DFT-PBE predicts that RhRuZn2 in Fm-3m, No. 225 (remark: without LO-TO splitting) has a highest Γ-point phonon frequency of 224 cm^-1. DFT-PBE predicts that AlTi in P3m1, No. 156 has a mean atomic volume of 16.9 Å³ per atom. optB88-vdW gives PtSSe in P3m1, No. 156 (uniaxially strained by +2% along [1-100]) a density of states within about 0.4 eV of the Fermi energy of 0.207 states/eV per atom. DFT-PBE gives Ag3K2Na3Se4 in Cm, No. 8 (under biaxial strain of +2% in the (001) plane) a calculated band gap of 0.97 eV. revPBE+SOC predicts that an atomically thin sheet of BrPZn2 (εxx = +1.5%, other strain components zero, x ∥ shortest lattice vector) (remark: doubtful) has an ionisation energy of 4.15 eV. DFT (LDA) gives K3NaCrCl6 in R-3m (at 8 GPa) a mean atomic volume of 21.0 Å³ per atom. PET-OMat-S (machine-learned potential) predicts that Ir2Pd2GeSi in P3m1 has a mean atomic volume of 15.3 Å³ per atom. BLYP gives Co4MoRu2W in Amm2, No. 38 (under biaxial strain of +3% in the (001) plane) a density of states within about 0.2 eV of the Fermi energy of 0.991 states/eV per atom, an E(ε) − E(0) of 32.85 meV atom⁻¹ and a ⟨σ∥⟩ (tension positive) of 12.95 GPa. DFT-PBE gives Zn2SSe in P-4m2 (+2% biaxial strain in the (001) plane, other dimensions held) a mean nearest-neighbour (NN) spacing of 2.433 angstrom, a shortest S nearest-neighbour distance of 2.412 angstrom and a distance from sulfur to the furthest atom in its first coordination sphere of 2.412 angstrom. rSCAN predicts that antifluorite Cl6K2Sn (remark: doubtful: it includes the strain energy of another functional's geometry) has an energy relative to the P4/mnc phase of 4.83 meV atom⁻¹. DFT-r2SCAN predicts that B3 AlAs has a mean atomic volume of 22.9 Å³ per atom. Measurements on it find a volume of 22.67 Å³/atom (diffraction). MACE-MPA-0 (machine-learned potential) predicts that Hg2Th in P63/mmc, No. 194 (under biaxial strain of -3.6% in the (10-10) plane) (remark: without LO-TO splitting) has a highest Γ-point phonon frequency of 137 cm^-1. MACE-MPA-0 (machine-learned potential) gives Cl4PdRb2 in P4/mmm, No. 123 a mean atomic volume of 35.4 Å³ per atom. DFT-HSE06 predicts that CaO5PbSTi2 in Amm2, No. 38 (at 10 GPa) has a calculated band gap of 2.61 eV. DFT-PBEsol predicts that H2Hg2SiO5 in Imm2 has an enthalpy of formation of -1.24 eV atom⁻¹. DFT-PBE gives HfO3Pb in Pm-3m, No. 221 (in the PbTiO3 lattice) a mean nearest-neighbour (NN) spacing of 2.147 angstrom and a mean distance between the hafnium site and the 6 closest atoms of 1.983 angstrom. DFT-PBEsol predicts that InS in I4/mcm, No. 140 (at 2 GPa) has a mean atomic volume of 22.7 Å³ per atom. In the lab, InS (Pnnm) at ambient pressure shows a volume of 23.29 Å³/atom (diffraction). DFT-PBEsol predicts that GeO12Si4Sn in C2, No. 5 (under biaxial strain of -2.4% in the (001) plane) (remark: doubtful) has a directionally averaged hole effective mass (harmonic mean) of 4.325 m₀. revPBE+D3(BJ) gives hexagonal La2O2S in P-3m1, No. 164 (strained +6.75% in shear between [11-20] and [1-100]) a calculated band gap of 2.97 eV. PET-MAD-S 1.6 (machine-learned potential) gives Al6MoTi in Cmmm, No. 65 a mean atomic volume of 15.2 Å³ per atom. DFT-PBEsol predicts that Mg2STe in P3m1 has a directionally averaged hole effective mass (harmonic mean) of 0.492 m₀. DFT (LDA) predicts that MoSeTe in P-6m2, No. 187 (under biaxial strain of +0.75% in the (0001) plane) has an E(ε) − E(0) of 1.520 meV atom⁻¹ and a ⟨σ∥⟩ (tension positive) of 1.442 GPa. DFT-PBE gives HfO4Zr in Pmmn, No. 59 (under biaxial strain of -0.8% in the (001) plane) a directionally averaged hole effective mass (harmonic mean) of 1.248 m₀, an E(ε) − E(0) of 2.742 meV atom⁻¹ and a ⟨σ∥⟩ (tension positive) of -4.497 GPa. DFT-PBEsol predicts that CdSe2Zn in P-4m2, No. 115 (under biaxial strain of +3% in the (001) plane) (remark: doubtful: the result may have an error that comes from the set-up or the analysis) has a directionally averaged hole effective mass (harmonic mean) of 0.263 m₀.